{"compound": "Cd₂SeTe₅Zn₄", "space_group": "#156", "system": "neutral missing Te atom (site 2 of 5), periodic cell with 36 atoms", "method": "DFT-LDA", "theoretical maximum gap around the Fermi energy [eV]": 0.265, "theoretical HOMO-LUMO gap [eV]": 0.265}
{"compound": "beta-cristobalite silicon dioxide", "space_group": "#122", "system": "Cr-for-Si substitution, on 1 of 16 sublattice sites", "expt.": "SiO2 (P3221): optical gap = 8.5 eV (the onset of absorption, not the exciton's peak, at 80 K, by optical absorption, on a single crystal)", "method": "HSE", "theoretical maximum gap around the Fermi energy [eV]": 4.302, "theoretical HOMO-LUMO gap [eV]": 4.302, "net spin magnetisation per cell [μB]": 2, "largest atomic spin magnetic moment [μB]": 1.625}
{"compound": "AlIn₃Se₆", "space_group": "#8", "method": "DD-RSH-CAM", "theoretical maximum gap around the Fermi energy [eV]": 1.281, "theoretical HOMO-LUMO gap [eV]": 1.281}
{"compound": "Mg₄NiO₅", "space_group": "#12", "system": "Fe-for-Ni substitution, on 1 of 5 sublattice sites", "method": "GGA-PBEsol", "theoretical maximum gap around the Fermi energy [eV]": 1.153, "theoretical HOMO-LUMO gap [eV]": 0.000}
{"compound": "cinnabar-type mercuric selenide", "space_group": "#154", "expt.": "HgSe (F-43m): band gap = 0.0 eV (zero-gap material)", "method": "DD-RSH-CAM", "theoretical maximum gap around the Fermi energy [eV]": 1.489, "theoretical HOMO-LUMO gap [eV]": 1.489}
{"compound": "Br₂Cl₄Rb₂Ti", "space_group": "#139", "system": "S-for-Cl substitution, on 1 of 16 sublattice sites", "method": "N12-SX", "theoretical maximum gap around the Fermi energy [eV]": 2.016, "theoretical HOMO-LUMO gap [eV]": 2.016, "net spin magnetisation per cell [μB]": 1, "largest atomic spin magnetic moment [μB]": 0.498}
{"compound": "BaAu2GeTe4", "space_group": "I222", "system": "Si substituting for Ge, 1 in 4", "method": "HSE", "theoretical maximum gap around the Fermi energy [eV]": 0.483, "theoretical HOMO-LUMO gap [eV]": 0.483}
{"compound": "Br₄Cs₂I₂Pd", "space_group": "#139", "system": "S-for-Br substitution, on 1 of 16 sublattice sites", "method": "r²SCAN", "theoretical maximum gap around the Fermi energy [eV]": 0.368, "theoretical HOMO-LUMO gap [eV]": 0.368}
{"compound": "BFKO₄P", "space_group": "#9", "system": "Al-for-B substitution, on 1 of 6 sublattice sites", "method": "HSE", "theoretical maximum gap around the Fermi energy [eV]": 7.694, "theoretical HOMO-LUMO gap [eV]": 7.694}
{"compound": "Y2Sc4InN7", "space_group": "R-3m", "system": "Cd substituting for Sc (site 2 of 2), 1 in 12", "method": "DD-RSH-CAM", "theoretical maximum gap around the Fermi energy [eV]": 1.603, "theoretical HOMO-LUMO gap [eV]": 0.000}
{"compound": "La₂Sn₂O₇ (lanthanum stannate)", "space_group": "#227", "expt.": "optical gap = 3.93 eV (cubic, hydrothermal powder, 13 nm crystallites, from absorption edge, UV-vis diffuse reflectance)", "method": "DD-RSH-CAM", "theoretical maximum gap around the Fermi energy [eV]": 5.751, "theoretical HOMO-LUMO gap [eV]": 5.751}
{"compound": "Mn₃Rb₂Se₄", "space_group": "#72", "method": "r²SCAN", "remark": "not the ground state", "theoretical maximum gap around the Fermi energy [eV]": 1.330, "theoretical HOMO-LUMO gap [eV]": 1.330}